First-principles data

At the PBEsol+D3 level, GaSb shows a mean atomic volume of 28 A^3/atom.

At the HSEsol level, a (010) surface slab of AuSe (about 8 Å thick, with Ag for the outermost Au) shows an EA of 4.3 eV.

At the PBE0@PBE level, the In₄GaAlN₆ (010) surface (Cm) (10.2 Å film) shows an E_vac − E_VBM of 6.3 eV.

According to PBE, a neutral carbon-site vacancy (next to 2 Hf and 4 Zr) in ordered Hf₀.₅Zr₀.₅C (Pmmn) (32-atom cell) has an electronic density of states near the Fermi level (within about 0.4 eV) of 0.203 states/eV per atom.

Experiment gives WO2 (P21/c) a formation enthalpy of -562.8 kJ/mol, or -1.944 eV/atom. According to r2SCAN, rutile WO₂ (P4₂/mnm) (remark: doubtful: it includes the strain energy of another functional's geometry) has a formation enthalpy of -2.0 eV atom⁻¹.

At the PET-OMAD-S (machine-learned potential) level, the AuCuSn₂ (112̄0) surface (P3̄m1) (8.5 Å film) shows a surface energy per unit area of 0.9 J/m^2.

According to PBEsol, the (100) surface of orthorhombic PtSi (Pnma) (11.2 Å film) has a surface energy per unit area of 1.7 J/m^2.

According to PBE, Ge2Si5C (Pm) has an electronic density of states near the Fermi level (within about 0.4 eV) of 0.133 states/eV per atom.

At the PET-MAD-S 1.6 (machine-learned potential) level, the 4H-Ge (0001) surface (P6₃/mmc) (6.7 Å film, hydrogen-capped) shows an E_surf with the bulk solid and H₂ molecules as reference states of 0.339 J/m^2.

According to PET-OMat-S (machine-learned potential), PtNiGeSi (Pmn2₁) has a G_H of 51.30 GPa, a Young's modulus E in the Hill approximation of 137.8 GPa, a ν (Hill average) of 0.343, a v_L (polycrystal) of 4.620 km s⁻¹, a polycrystalline shear wave velocity of 2.257 km s⁻¹ and a θ_D^el of 308.7 K.

At the PBE+D3(BJ) level, fluorine at the oxygen position in PbSiO₃ (Pm3̄m) (1 in 24) (remark: doubtful: it includes the strain energy of another functional's geometry) shows a substitutional energy of 0.7 eV.

At the PBEsol level, the ordered Sn₀.₂₅Si₀.₇₅ (010) surface (Fmm2) (9.6 Å film, hydrogen-capped) (remark: doubtful: it includes the strain energy of another functional's geometry) shows an E_surf with the bulk solid and H₂ molecules as reference states of 0.309 J/m^2.

At the LDA level, a neutral As-on-Ge antisite (site 2 of 2) in Ge2SbAsTe5 (P3m1) (36-atom cell, from the pure elements) (remark: doubtful: it includes the strain energy of another functional's geometry) shows a formation enthalpy of 0.6 eV.

At the r2SCAN level, a neutral silicon-site vacancy (next to 2 Co and 2 Ni) in Co₃NiSi₈ (Cmmm) (24-atom cell, from the pure elements) shows a formation enthalpy of 2.5 eV.

Experiment gives GaAs (F-43m) a longitudinal speed of sound of 5.24 km/s, a transverse speed of sound of 3.35 km/s (300 K) and a Debye temperature of 344 K (zincblende, 300 K). At the CHGNet 0.3.0 (machine-learned potential) level, GaAs shows a v_L (polycrystal) of 2.133 km s⁻¹, a polycrystalline shear wave velocity of 1.175 km s⁻¹ and a θ_D^el of 135.7 K.

At the PBE+D3(BJ) level, the ordered AlP₀.₇₅As₀.₂₅ (112̄0) surface (R3m) (7.9 Å film) shows an EA of 4.3 eV.

According to LDA, the HfZrNbN₃ (010) surface (Imm2) (4.5 Å film) (remark: doubtful: it includes the strain energy of another functional's geometry) has a surface energy per unit area of 1.9 J/m^2.

At the PBEsol level, the VNbO₄ (100) surface (Imm2) (7.9 Å film) shows a surface energy per unit area of 0.6 J/m^2.

At the HSE06@PBE level, a two-dimensional structure of ordered WS₁.₅Se₀.₅ (Cm) (3 layers) shows a computed lowest direct band-gap energy E_dir of 1.428 eV.

At the MACE-MPA-0 (machine-learned potential) level, LiSnNO (Pca21) shows a formation enthalpy of -1.0 eV atom⁻¹.

Experiment gives BiSbO4 (C2/c) b = 4.878 Å (single crystal, single-crystal XRD, on the paper's own axes). At the PBE level, monoclinic BiSbO4 (C2/c) shows a unit cell dimension a of 12.15 Å, a b-axis lattice constant of 4.959 Å, a c lattice constant of 5.631 Å, a density of 7.950 g/cm³, an average nearest-neighbor distance ⟨d_NN⟩ of 2.031 Å and an angle between the a and c axes of the conventional cell of 103.5 degrees.

At the r²SCAN+D3(BJ) level, a two-dimensional structure of ordered Bi₂S₁.₅Se₁.₅ (C2/m) (1 layer) shows an E_vac − E_VBM of 6.4 eV.

Experiment gives undoped LiI (Fm-3m) a band gap of 6.0 eV. At the SCAN level, Br substituting for I in LiI (Fm-3m) (1 in 16) shows a computed max. energy gap near E_F of 4.914 eV and a computed E_LUMO − E_HOMO of 4.914 eV.

According to PBE, the Ni₃Sn₄ (001) surface (C2/m) (10.2 Å film) has an average nearest-neighbor distance ⟨d_NN⟩ of 2.567 Å, an extent of the slab's atomic coordinates along the surface normal of 8.258 Å and a minimum nearest-neighbour distance of 2.492 Å.

At the PBE+D3(BJ) level, a two-dimensional structure of ordered Mg₀.₅Zn₀.₅Cl₂ (P2/m) (1 layer) shows an E_vac − E_VBM of 7.9 eV.

At the PBEsol+D3(BJ) level, the (10-10) surface of β-Sn3N4 (P63/m) (7.6 Å film) (remark: doubtful: it includes the strain energy of another functional's geometry) shows a surface energy per unit area of 1.6 J/m^2.

At the PBE level, a neutral aluminum-site vacancy (site 1 of 4) in Au₄Al₅Zn₃ (P4̄2m) (24-atom cell) shows a mean outward NN displacement Δr around the defect of 0.051 Å and a maximum host-atom displacement of 0.051 Å.

At the HSE06 level, the (100) surface of HfZrSe4 (I-4m2) (5.3 Å film) shows an EA of 4.8 eV.

At the PBE+D3(BJ) level, calcium at the lithium position (next to 4 Bi and 4 Li) in cubic Li₃Bi (1 in 24) (remark: doubtful: it includes the strain energy of another functional's geometry) shows a substitutional energy of 0.8 eV.

At the PET-MAD-S 1.6 (machine-learned potential) level, a neutral tin-site vacancy in Ta₆InSn (Pm3̄) (32-atom cell, from the pure elements) shows a formation enthalpy of 4.1 eV.

At the r2SCAN level, a two-dimensional structure of BP shows an EA of 4.2 eV.

According to PBE, a two-dimensional structure of PbO has an E_vac − E_VBM of 4.5 eV.